{"compound": "monoclinic ZrO2", "space_group": "P21/c", "system": "(010) surface, 5.2 Å film", "method": "PBE", "surface energy γ [J/m^2]": 2.13, "lab value": "ZrO2 (monoclinic, P21/c): mean surface energy 1.9 J/m² (surface enthalpy, derived from experimental data)"}
{"compound": "HfZr₂CN₂", "space_group": "#107", "system": "(110)-oriented surface, film thickness 9.2 Å", "method": "SevenNet-l3i5 (machine-learned potential)", "surface energy γ [J/m^2]": 1.34}
{"compound": "defect chalcopyrite CdAl2Te4", "space_group": "I-4", "method": "HSE06@PBE", "theoretical max. energy gap near EF [eV]": 2.355, "theoretical gap between the highest occupied and lowest unoccupied levels [eV]": 2.355}
{"compound": "phenacite-type trigermanium tetranitride", "method": "HSE06@PBE", "theoretical lowest direct bandgap [eV]": 3.297}
{"compound": "ordered In₀.₅Ga₀.₅S", "space_group": "#164", "system": "sheet, 1L nanosheet", "method": "r²SCAN+D3(BJ)", "hole effective mass (harmonic mean over directions) [m_0]": 3.501}
{"compound": "ordered PbS₀.₅Se₀.₅", "space_group": "#166", "method": "r2SCAN", "a [Å]": 4.297, "cell length c [Å]": 21.05, "density ρ [g/cm³]": 7.779, "average nearest-neighbor distance ⟨dNN⟩ [Å]": 3.020, "minimum interatomic distance [Å]": 3.001}
{"compound": "FeBC", "space_group": "#186", "method": "PBE", "a [Å]": 2.724, "cell length c [Å]": 7.522, "density ρ [g/cm³]": 5.406, "average nearest-neighbor distance ⟨dNN⟩ [Å]": 1.750, "minimum interatomic distance [Å]": 1.608}
{"compound": "Ni3Sb4", "space_group": "C2/m", "method": "PBEsol", "density of states within about 0.4 eV of the Fermi energy [states/eV per atom]": 0.517}
{"compound": "Ni₃Sn", "space_group": "#59", "method": "PET-OMAD-S (machine-learned potential)", "cell volume per atom [Å3/atom]": 12.4, "lab value": "Ni3Sn (Fm-3m): volume 13.37 Å³/atom (diffraction)"}
{"compound": "ordered WSe₁.₇₅Te₀.₂₅", "space_group": "#6", "method": "MACE-MPA-0+D3(BJ) (machine-learned potential)", "formation energy from the elements [eV/atom]": -0.53}
{"compound": "Ba₄Zr₂TiNbO₁₂", "space_group": "#139", "method": "PBEsol", "remark": "doubtful: it includes the strain energy of another functional's geometry", "formation energy from the elements [eV/atom]": -3.23}
{"compound": "In₂Al₂BAs₅", "space_group": "#8", "system": "(010)-oriented surface, film thickness 7.9 Å", "method": "LDA", "surface energy γ [J/m^2]": 0.70}
{"compound": "rokühnite (H₄FeO₂Cl₂)", "system": "neutral vacancy on the iron sublattice (VFe), cell size N_atoms = 36", "method": "PBEsol+U", "M_tot per cell [μB]": 14, "largest local magnetic moment (spin contribution) [μB]": 4.268}
{"compound": "ScInSi2O7", "space_group": "C2", "system": "Cd substituting for In, 1 in 4", "method": "PBEsol", "theoretical max. energy gap near EF [eV]": 3.576, "theoretical gap between the highest occupied and lowest unoccupied levels [eV]": 0.033}
{"compound": "magnesium monoxide", "system": "(110) film, thickness t ≈ 8 Å", "method": "HSE06@PBE", "theoretical lowest direct bandgap [eV]": 4.720}
{"compound": "ordered Ga₀.₅Al₀.₅Sb", "space_group": "#160", "system": "(11-20)-oriented surface, film thickness 8.7 Å", "method": "PBEsol", "VBM depth below vacuum [eV]": 4.72}
{"compound": "orthorhombic tridymite (silicon(IV) oxide)", "space_group": "#20", "system": "(110)-oriented surface, film thickness 13.1 Å", "method": "PBE", "remark": "doubtful: it includes the strain energy of another functional's geometry", "surface energy γ [J/m^2]": 1.80, "lab value": "SiO2 (amorphous, fused silica): mean surface energy 0.3 J/m² (approximate, solid-vapour)"}
{"compound": "WSSe", "space_group": "#156", "system": "sheet, 4-layer-thick film", "method": "PBE+SOC", "remark": "doubtful", "WF [eV]": 3.41}
{"compound": "YMnAs₂", "space_group": "#129", "system": "(100)-oriented surface, film thickness 5.8 Å", "method": "r2SCAN", "density of states within about 0.2 eV of the Fermi energy [states/eV per atom]": 0.443, "spin polarization P close to the Fermi level [%]": 18.74, "largest local magnetic moment (spin contribution) [μB]": 3.446}
{"compound": "monoclinic hafnium(IV) oxide", "space_group": "#14", "system": "(001)-oriented surface, film thickness 7.9 Å", "method": "HSE06@PBE", "VBM depth below vacuum [eV]": 8.43}
{"compound": "tin ditelluride", "space_group": "#205", "system": "arsenic dopant on a tellurium site (AsTe), 1 of 16 replaced", "method": "LDA", "remark": "doubtful: it includes the strain energy of another functional's geometry", "energy of substitution [eV]": -0.02}
{"compound": "ordered Al₀.₇₅Ga₀.₂₅As", "space_group": "#221", "method": "SCAN", "remark": "doubtful", "AlAs–GaAs mixing energy (Fm-3m endmembers as reference) [meV atom⁻¹]": -0.145}
{"compound": "Ti₂Si₃C₅", "space_group": "#156", "system": "niobium dopant on a titanium site (NbTi) (site 1 of 2), 16.7% Nb substitution", "method": "PBE", "a [Å]": 3.186, "cell length c [Å]": 13.23, "average nearest-neighbor distance at the 4-coordinate dopant site [Å]": 2.036, "relative change in volume per atom [%]": 0.616}
{"compound": "Hf₂ZrS₃Se₃", "space_group": "#8", "method": "PBE+D3(BJ)", "remark": "doubtful", "conduction-band effective mass [m_0]": 0.49}
{"compound": "CsCl-type VMn", "system": "(110)-oriented surface, film thickness 8.0 Å", "method": "PBE", "remark": "doubtful", "density of states within about 0.2 eV of the Fermi energy [states/eV per atom]": 1.022}
{"compound": "wurtzite zinc monoselenide", "system": "arsenic dopant on a selenium site (AsSe), +2% biaxial strain in the (0001) plane, 1/18 doping", "method": "HSE06", "theoretical max. energy gap near EF [eV]": 1.880, "theoretical gap between the highest occupied and lowest unoccupied levels [eV]": 0.104, "M_tot per cell [μB]": 1, "largest local magnetic moment (spin contribution) [μB]": 0.162, "lab value": "undoped ZnSe (wurtzite, P63mc): band gap 2.8 eV (300 K, direct)"}
{"compound": "CaMg2N2", "space_group": "P-3m1", "method": "LDA", "cell volume per atom [Å3/atom]": 12.6}
{"compound": "Cu₄OSe", "space_group": "#215", "method": "PBEsol", "birefringence (ne − no)": 0.000}
{"compound": "GaAl₅P₄Sb₂", "space_group": "#8", "method": "r2SCAN", "formation energy from the elements [eV/atom]": -0.47}
{"compound": "Ga₃Ge₂", "space_group": "#166", "method": "PBE", "density of states within about 0.4 eV of the Fermi energy [states/eV per atom]": 0.437}
{"compound": "CsZnBr₃", "space_group": "#194", "method": "PBEsol", "shear modulus (VRH average) [GPa]": 6.51, "Young's modulus E in the Hill approximation [GPa]": 17.12, "c11 [GPa]": 27.43, "c12 [GPa]": 9.79, "c13 [GPa]": 5.45, "c33 [GPa]": 44.27}
{"compound": "rhombohedral Bi", "space_group": "R-3m", "method": "LDA (VWN)", "remark": "doubtful", "density of states within about 0.2 eV of the Fermi energy [states/eV per atom]": 0.081}